K4CdP2 (space group R-3m)
functional: revTPSS
V/N: 36.7 Å³/atom

SnTiS4 (space group P-3m1)
functional: PET-OMAD-S+D3(BJ) (machine-learned potential)
V/N: 19.1 Å³/atom

rhombohedral ordered ZnS₀.₅Te₀.₅ (space group R3m, No. 160), +0.8% (0001) biaxial strain
functional: Stillinger-Weber (force field)
V/N: 24.5 Å³/atom

WNi2Al (space group Fm-3m)
functional: PET-OMat-S (machine-learned potential)
V/N: 12.9 Å³/atom

orthorhombic TiWRu₃Ni₃ (space group Pmm2, No. 25)
functional: PET-OMat-S (machine-learned potential)
V/N: 13.1 Å³/atom

Sn4S7Se (space group R3m)
functional: SevenNet-l3i5 (machine-learned potential)
V/N: 24.9 Å³/atom

monoclinic GaAlO₃ (space group Cm, No. 8)
functional: DFT-LDA
V/N: 9.7 Å³/atom

monoclinic ordered Ba₀.₂₅Ca₀.₇₅O (space group C2/m, No. 12)
functional: DFT (PBEsol)
V/N: 15.5 Å³/atom

YSc7N8 (space group P2/m), -1.5% biaxial strain in the (001) plane
functional: DFT (PBEsol)
V/N: 11.3 Å³/atom

γ-Si3N4 (space group Fd-3m), +1.2% biaxial strain in the (001) plane
functional: DFT (PBEsol)
V/N: 8.4 Å³/atom
lab value: unstrained Si3N4 (P63/m): volume = 10.39 Å³/atom (150 K, diffraction)

SnSi3 (space group R3m), +0.75% biaxial strain in the (0001) plane
functional: PET-OMAD-S (machine-learned potential)
V/N: 23.5 Å³/atom

D022 TaAl3 (space group I4/mmm)
functional: SevenNet-0 (machine-learned potential)
V/N: 16.0 Å³/atom
lab value: volume = 15.75 Å³/atom (293 K, diffraction)